CHGNet 0.3.0 (machine-learned potential) predicts that hexagonal Na3Sb (space group P63/mmc) has a cell volume per atom of 30.4 Å^3/atom. Measurements on Na3Sb (P63/mmc) find a volume of 29.48 Å³/atom (diffraction).
DFT-PBE gives RuTiBa₂O₆ (space group P4/mmm, #123) a cell volume per atom of 13.0 Å^3/atom.
DFT (LDA) predicts that alpha-Sn (space group Fd-3m, #227) has a cell volume per atom of 34.3 Å^3/atom. As measured, Sn (Fd-3m) has a volume of 34.19 Å³/atom (diffraction).
DFT-r2SCAN predicts that MoTiSi₂ (space group Pmm2, #25) has a cell volume per atom of 14.5 Å^3/atom.
MACE-MPA-0 (machine-learned potential) gives ordered Sn₀.₁₂₅Si₀.₃₇₅Ge₀.₅ (space group P3m1, #156) (biaxial ε∥ = +1.2%, (0001) plane) a cell volume per atom of 23.9 Å^3/atom.
DFT (LDA) predicts that AgAu2Sn (space group Pmm2) (+1.2% uniaxial strain along [010]) has a cell volume per atom of 17.9 Å^3/atom.
DFT-r2SCAN predicts that Hf₆C₅ (space group C2/m, #12) has a cell volume per atom of 13.6 Å^3/atom.
rev-vdW-DF2 gives GaAlBN3 (space group Cm) (at 16 GPa) a cell volume per atom of 8.7 Å^3/atom.